r2SCAN meta-GGA run on MgZn2Se2Te in P3m1, Bi substituting for Se (site 4 of 4), 1 in 12 (remark: doubtful: the moment doesn't fit the electron count, so bands are partly filled on this k-mesh) finished: computed largest energy gap near the Fermi level = 0.954 eV, computed E_LUMO − E_HOMO = 0.000 eV
HSE06 hybrid DFT run on Bi3O6Sc in P21/c finished: computed largest energy gap near the Fermi level = 3.357 eV, computed E_LUMO − E_HOMO = 3.357 eV
HSE06 hybrid DFT run on Al4AsCs4Te7 in P1, middle pair finished: computed largest energy gap near the Fermi level = 1.321 eV, computed E_LUMO − E_HOMO = 1.004 eV, total magnetization of the cell = 2 μ_B, largest atomic spin magnetic moment = 0.423 μ_B, E(pair) − E(isolated defects) = 0.086 eV
B3LYP run on ordered Sn0.1875Ge0.4375Si0.375 in Cm finished: computed largest energy gap near the Fermi level = 0.441 eV, computed E_LUMO − E_HOMO = 0.441 eV
HSE06+D3(BJ) run on 2H-molybdenum diselenide in P63/mmc finished: computed largest energy gap near the Fermi level = 1.379 eV, computed E_LUMO − E_HOMO = 1.379 eV; vs lab value: band gap = 1.08 eV (2H, 300 K, photocurrent spectroscopy)
HSE06 hybrid DFT run on AgAlTe2 in I-42d finished: computed largest energy gap near the Fermi level = 2.095 eV, computed E_LUMO − E_HOMO = 2.095 eV; vs lab value: band gap = 2.27 eV
SCAN run on Mg2Si in Fm-3m, Cl substituting for Si, 1 in 16 (remark: doubtful) finished: computed largest energy gap near the Fermi level = 0.289 eV; vs lab value: undoped Mg2Si (Fm-3m): band gap = 0.77 eV (extrapolated to 0 K)
HSE06 hybrid DFT run on Al3Ga2InP6 in P3m1, neutral antisite Ga on the P sublattice (next to 4 Ga), 48-atom cell (remark: doubtful) finished: computed largest energy gap near the Fermi level = 0.636 eV, total magnetization of the cell = 0.500 μ_B, largest atomic spin magnetic moment = 0.102 μ_B